DFT results

Formula  Space group  Case  Theory  Remark  Result  lab value
Cu3CdTi4O12  Im-3  -  RPBE  -  volume 10.6 Å³ per atom  volume 10.09 Å³/atom (diffraction)
inverse spinel NiFe2O4  Imma  -  BLYP  -  spin moment of Ni 1.39 μB; spin moment of Fe 3.54 μB  NiFe2O4 (inverse spinel, Fd-3m): ordered moment 2.22 μB (for Ni, neutron diffraction), ordered moment 4.86 μB (for Fe, tetrahedral A site, neutron diffraction)
cubic Sc2O3  Ia-3  on the r2SCAN structure  PBEsol-1/2  -  calculated band gap 6.13 eV  band gap 6.3 eV
filled skutterudite LaRu4P12  -  -  B3LYP  -  elastic constant C33 285 GPa; elastic constant C44 111 GPa; elastic constant C66 111 GPa  -
A15 Cr3Ga  -  -  HSE06  in its own antiferromagnetic order  net magnetic moment 0.00 μB per atom  -
sigma-phase Ta2Al  -  -  OFR2  -  lattice constant a 9.853 Å; lattice constant c 5.164 Å  a = 9.828, c = 5.232 Å (Nb2Al type)
AgPd(IO3)3  P-1  -  MS2  -  lattice constant a 7.258 Å; lattice constant b 8.282 Å; lattice constant c 8.425 Å; cell angle α 63.19 degrees; cell angle β 76.54 degrees; cell angle γ 82.98 degrees  -
alpha-cadmium arsenide  I4_1/acd  -  rVV10  -  formation energy -0.06 eV per atom  formation enthalpy -38.1 kJ/mol